DFT results

With HSE06, we obtain for WAlGaO6 (P42nm, no. 102) a calculated bandgap of 2.90 eV.

Calculations on ZnBeSe2 (I-42d) with HSE06 yield a calculated bandgap of 3.58 eV.

With HSE06, we obtain for CdMgP2O7 (P21/c, no. 14) a calculated bandgap of 5.51 eV.

With G0W0 with spin-orbit coupling, we obtain for β-MoMgO4 (C2/m, no. 12) a calculated bandgap of 6.49 eV. As measured, it has a band gap of 4.97 eV (single crystal, optical absorption edge).

Calculations on BiAg2SbO6 (R3, no. 146) with HSE06 yield a calculated bandgap of 0.63 eV.

With r²SCAN+rVV10, we obtain for Zr7Te5 (C2/m, no. 12) a calculated bandgap of 0.00 eV.

With GW (G0W0@r²SCAN), we obtain for PbMgB2O6 (R-3, no. 148) (start: r²SCAN) a calculated bandgap of 4.35 eV.

Calculations on Hf2InSbO8 (C2/c, no. 15) with r2SCAN yield a calculated bandgap of 4.04 eV.

Calculations on CaCo2Al4Si3 (P-3m1) with r2SCAN yield a calculated bandgap of 0.00 eV.

Calculations on NiErSb (P4/nmm, no. 129) with r2SCAN (remark: 4f levels left out) yield a calculated bandgap of 0.00 eV.

Calculations on La3AsS3 (R3c, no. 161) with HSE06 yield a calculated bandgap of 1.45 eV.

Calculations on CsPaO3 (R-3) with HSE06 yield a calculated bandgap of 5.47 eV.

Calculations on Ti2Mg3O5 (P-3m1, no. 164) with HSE06 yield a calculated bandgap of 1.16 eV.

With r2SCAN, we obtain for CuI (R3m) a calculated bandgap of 1.86 eV. As measured, CuI (F-43m) has a band gap of 2.95 eV (298 K).

Calculations on alpha-LiGaO2 (R-3m) with HSE06 yield a calculated bandgap of 5.92 eV. As measured, LiGaO2 (Pna21) has a band gap of 5.6 eV (powder, optical band gap).

Calculations on ordered MoSe0.5S1.5 (P3m1, no. 156) with HSE06 yield a calculated bandgap of 1.16 eV. When MoSe0.5S1.5 (alloy, P63/mmc) is measured, the optical gap is 1.79 eV (1 layer, photoluminescence).